DFT results

formula & symmetry & case & functional & remark & result & expt. \\
\hline
HfZr$_{2}$Rh$_{6}$Ga$_{3}$ & Immm & at a pressure of 7.5 GPa & HSE06 & - & DOS within ~0.4 eV of E$_{F}$ 0.218 states/eV per atom & - \\
Na2AlF5 & P4/mmm & - & WC & - & E$_{form}$ -3.10 eV/atom & - \\
HgPbSSe & P63mc & - & r2SCAN & - & mean atomic volume 32.1 Å3/atom & - \\
BaPbPtO$_{3}$ & C2/m & - & PBEsol & - & θ$_{D}$^el 243.9 K & - \\
Nb$_{10}$CoRh & C2/m & -3% (100) biaxial strain & r2SCAN & - & frequency of the lowest Γ-point optical mode (negative values denote imaginary frequencies) 79.41 cm⁻¹ & - \\
MgI2 & R-3m & - & HSE06+D3 & - & calculated direct band gap 4.768 eV & - \\
Ba5Bi2O2 & P4/mmm & - & PBEsol & - & bulk modulus B$_{0}$ 40 GPa & - \\
27R-SiC & R3m & -3% uniaxial strain along [1-100] & MACE-MPA-0 (machine-learned potential) & - & mean atomic volume 10.4 Å3/atom & unstrained SiC (27-layer polytype, R3m): volume = 10.34 Å³/atom (diffraction) \\
ScF$_{3}$ & Pm$\bar{3}$m & - & r2SCAN & - & unit cell dimension a 4.030 angstrom; volumetric mass density 2.586 g/cm³; mean nearest-neighbour distance 2.015 angstrom & a = 4.01 Å (cubic, A-site-vacant perovskite), density = 2.5 g/cm³ \\
fluorite-type LaH$_{2}$ & Fm$\bar{3}$m & - & HSE06 & - & DOS within ~0.4 eV of E$_{F}$ 0.245 states/eV per atom & - \\
In3Al2N3P2 & R3m & - & r2SCAN & - & E$_{form}$ -0.37 eV/atom & - \\
F & I4/m & - & PBEsol+D3(BJ) & - & frequency of the lowest Γ-point optical mode (negative values denote imaginary frequencies) -73.28 cm⁻¹ & - \\
AsSBr & P$\bar{1}$ & - & optB88-vdW & - & electron effective mass m* 0.35 m_e & - \\
K$_{4}$CdAs$_{2}$ & R$\bar{3}$m & at a pressure of 2 GPa & r2SCAN & - & hole eff. mass (directional harmonic avg.) 2.082 m_e & - \\
NiIr$_{3}$Co$_{4}$ & C222 & - & PET-OMat-S (machine-learned potential) & - & polycrystalline shear wave velocity 2.880 km s⁻¹; θ$_{D}$^el 412.2 K & - \\
orthorhombic PdSi & - & -3% (001) biaxial strain & HSE06 & without LO-TO splitting & top zone-centre optical mode 410 cm⁻¹ & - \\
In3AlP4 & R3m & +1.5% shear strain between [11-20] and [0001] & PBEsol & doubtful & orientationally averaged electronic relative permittivity ε$_{r}$,∞ 10.34; direction-averaged n(0) 3.216 & - \\
In$_{2}$TaNbO$_{8}$ & P2 & -1.5% (010) biaxial strain & N12-SX & - & calculated bandgap energy 5.22 eV & - \\
HfCuGa & P$\bar{6}$m2 & - & r²SCAN+SOC & - & E$_{form}$ -0.45 eV/atom & - \\
HfRhPdAg & Pmmm & - & PET-MAD-S 1.6 (machine-learned potential) & - & E$_{form}$ -0.58 eV/atom & - \\
As2Te5 & C2/m & - & mBEEF & doubtful: it includes the strain energy of another functional's geometry & E$_{form}$ 0.04 eV/atom & - \\
HgHf$_{2}$Ti & P4/mmm & - & PBEsol & - & mean atomic volume 19.7 Å3/atom & - \\
TiPd$_{5}$Zn & P4/mmm & - & HSE06 & - & frequency of the lowest Γ-point optical mode (negative values denote imaginary frequencies) 93.14 cm⁻¹ & - \\
TiHfNi & Fmmm & in the TiTaNi lattice & AM05 & - & DOS within ~0.2 eV of E$_{F}$ 1.104 states/eV per atom & - \\
Cs2Rb4OTe2 & C2/m & - & PBEsol & - & static k value 10.8 & - \\
CaLa2InN & P4/mmm & - & HSE06 & - & DOS within ~0.2 eV of E$_{F}$ 0.229 states/eV per atom; isotropic shear modulus μ (Hill approximation) 47.93 GPa; isotropic Young's modulus in the Voigt–Reuss–Hill (VRH) scheme 115.8 GPa; elastic constant C$_{11}$ 132.0 GPa; elastic constant C$_{12}$ 40.31 GPa; elastic constant C$_{13}$ 36.58 GPa & - \\
Ag$_{2}$TlBSe$_{4}$ & I$\bar{4}$ & - & MACE-MPA-0 (machine-learned potential) & - & isotropic shear modulus μ (Hill approximation) 11.98 GPa; isotropic Young's modulus in the Voigt–Reuss–Hill (VRH) scheme 33.26 GPa; elastic constant C$_{11}$ 61.69 GPa; elastic constant C$_{12}$ 44.50 GPa; elastic constant C$_{13}$ 43.13 GPa; elastic constant C$_{33}$ 60.34 GPa & - \\
Cs2PdPt2Se4 & Fmmm & - & MACE-MPA-0 (machine-learned potential) & - & polycrystalline shear wave velocity 0.954 km s⁻¹; θ$_{D}$^el 101.8 K & - \\
CaRh$_{2}$InSi & I4mm & at a pressure of 5 GPa & LDA & - & DOS within ~0.2 eV of E$_{F}$ 0.420 states/eV per atom & - \\
Co$_{8}$N & Fm$\bar{3}$m & in the Mn$_{8}$N lattice & MACE-MPA-0 (machine-learned potential) & without LO-TO splitting & top zone-centre optical mode 480 cm⁻¹ & - \\
NaGaSTe & Cc & - & HSE06 & - & calculated direct band gap 2.928 eV; isotropic shear modulus μ (Hill approximation) 11.31 GPa; isotropic Young's modulus in the Voigt–Reuss–Hill (VRH) scheme 30.04 GPa; Poisson's ratio (Voigt–Reuss–Hill average) 0.328; speed of sound (longitudinal, polycrystalline) 3.440 km s⁻¹; polycrystalline shear wave velocity 1.739 km s⁻¹ & - \\
Pb$_{3}$Sn$_{2}$S$_{3}$Se$_{2}$ & R3m & at a pressure of 1 GPa & revPBE0+SOC & - & calculated direct band gap 1.078 eV & - \\